* tetragonal AlGaScN3 [#107], at a pressure of 4 GPa: HSE06 hybrid DFT computed minimum direct band gap 1.950 eV
* cubic LuBa2PO6 [#225]: PET-OMat-S (machine-learned potential) lowest q = 0 optical phonon frequency ν_opt (minus sign if imaginary) 134.4 cm-1, Tr(κ_L)/3 at room temperature 6.917 W/(m·K), average lattice thermal conductivity of the isotopically pure crystal at room temperature 6.936 W/(m·K)
* rhombohedral Zn4PbSeTe4 [#160]: PET-OMat-S (machine-learned potential) atomic volume 31.2 Å3/atom
* cubic Sc2MgO4 [#227]: OFR2 formation enthalpy -3.38 eV atom⁻¹
* InAl2AsSb2 [P3m1]: DFT-LDA formation enthalpy -0.19 eV atom⁻¹
* monoclinic MgSrBaB2S6 [#8], biaxially strained by +1% in the (100) plane: HSE06 hybrid DFT computed electronic band gap 2.64 eV
* ZrIn2Ga [I4/mmm]: r2SCAN meta-GGA lowest q = 0 optical phonon frequency ν_opt (minus sign if imaginary) 86.48 cm-1
* tetragonal BiPbO2I [#107]: r2SCAN meta-GGA median energy of optical excitations 5.564 eV
* cubic KRbCl2 [#225]: revPBE0 computed minimum direct band gap 7.019 eV
* monoclinic Ba2CN2Br2 [#12], biaxially strained by -1.5% in the (001) plane: DFT-LDA computed minimum direct band gap 3.817 eV
* triclinic InPS3Se [#1], uniaxial [001] strain of +3%: N12 E_strained − E_unstrained 1.597 meV per atom, σ_uniaxial (tensile > 0) 0.831 GPa
* rhombohedral Hg3CdS4 [#160], at a pressure of 0.5 GPa: r2SCAN meta-GGA (remark: without LO-TO splitting) highest-frequency Γ mode without LO–TO splitting 292 cm-1
* trigonal SnHfSe2Te2 [#164], uniaxial [0001] strain of -1.2%: rVV10 density of states within about 0.2 eV of the Fermi energy 0.193 states/eV per atom, E_strained − E_unstrained 0.543 meV per atom, σ_uniaxial (tensile > 0) -0.402 GPa
* cubic TaFeF6 [#225], uniaxial [001] strain of -1%: CHGNet 0.3.0 (machine-learned potential) E_strained − E_unstrained 0.357 meV per atom, σ_uniaxial (tensile > 0) -0.772 GPa
* monoclinic SnAlTiPbO6 [#6]: DFT (PBEsol) computed electronic band gap 0.00 eV
* W4AlB [I422]: SCAN+rVV10 atomic volume 13.5 Å3/atom
* Heusler GaMnCo2, biaxially strained by +1% in the (111) plane: N12 magnetic moment 1.02 μ_B/atom [experimental value: unstrained GaMnCo2 (L21 full Heusler (Cu2MnAl type), Fm-3m): saturation moment per atom = 1.012 μB (magnetometry)]
* orthorhombic Ag2CaGe2 [#69]: HSE06 hybrid DFT density of states within about 0.4 eV of the Fermi energy 0.264 states/eV per atom
* monoclinic NaKN2Cl [#12]: HSE12s density of states within about 0.4 eV of the Fermi energy 0.329 states/eV per atom, alloy formation enthalpy from the C2/m parent compounds K2N2Cl and Na2N2Cl 18.93 meV per atom
* SrVF6 [R-3m]: r2SCAN meta-GGA (remark: doubtful) lowest q = 0 optical phonon frequency ν_opt (minus sign if imaginary) -640.4 cm-1
* tetragonal NiVTi [#107]: RPA@r2SCAN formation enthalpy -0.13 eV atom⁻¹
* cubic NbAlBa2O6 [#225]: DFT (PBEsol) atomic volume 12.5 Å3/atom
* monoclinic BiYLi2Te4 [#10]: SCAN computed electronic band gap 1.39 eV
* monoclinic HgAg2GeS3Te [#8]: HSE06 hybrid DFT atomic volume 25.3 Å3/atom